{"compound": "tetragonal AgCl", "space_group": "P42/mnm, #136", "method": "HSE", "theoretical minimum direct band gap [eV]": 2.625, "experiment": "AgCl (Fm-3m): smallest direct gap = 5.1 eV (roughly, at an unstated temperature, from the absorption edge)"}
{"compound": "tetragonal Rb2PBr5", "space_group": "I4mm, #107", "method": "r²SCAN", "theoretical minimum direct band gap [eV]": 2.830}
{"compound": "monoclinic SrPSe3", "space_group": "P21/c, #14", "method": "HSE", "theoretical minimum direct band gap [eV]": 3.100}
{"compound": "monoclinic BiTaO4(010)", "space_group": "Cm, #8", "system": "slab thickness = 3.9 Å", "method": "GGA-PBEsol", "theoretical minimum direct band gap [eV]": 3.284, "experiment": "bulk BiTaO4 (P-1): band gap = 2.77 eV (powder, UV-visible diffuse reflectance)"}
{"compound": "tetragonal BaCuAs(110)", "space_group": "I41md, #109", "system": "slab thickness = 6.2 Å", "method": "r²SCAN", "theoretical minimum direct band gap [eV]": 0.924}
{"compound": "LiZnPO4", "space_group": "I-4", "system": "(100) surface, 4.7 Å film", "method": "vdW-DF3-opt1", "theoretical minimum direct band gap [eV]": 3.853}
{"compound": "Sr2Sn", "space_group": "Pnma", "system": "(001) surface, 10.0 Å film", "method": "r²SCAN+D3(BJ)", "theoretical minimum direct band gap [eV]": 0.391}
{"compound": "rhombohedral ordered Mg0.25Cd0.75S0.25Te0.75", "space_group": "R3m, #160", "method": "GGA-PBEsol", "theoretical minimum direct band gap [eV]": 0.477}
{"compound": "BeHg4Te5", "space_group": "Cm", "system": "(010) surface, 4.5 Å film", "method": "HSE", "theoretical minimum direct band gap [eV]": 2.191}
{"compound": "orthorhombic HfSi2C3(100)", "space_group": "Imm2, #44", "system": "slab thickness = 6.4 Å", "method": "r²SCAN+D3(BJ)", "theoretical minimum direct band gap [eV]": 1.250}
{"compound": "rhombohedral CaLaAsSe(11-20)", "space_group": "R3m, #160", "system": "slab thickness = 12.8 Å", "method": "BEEF-vdW", "theoretical minimum direct band gap [eV]": 0.917}
{"compound": "monoclinic ordered In0.5Ga0.5Se0.75Te0.25", "space_group": "Pm, #6", "system": "atomically thin sheet, 2-layer slab", "method": "HSE06+D3", "theoretical minimum direct band gap [eV]": 1.628}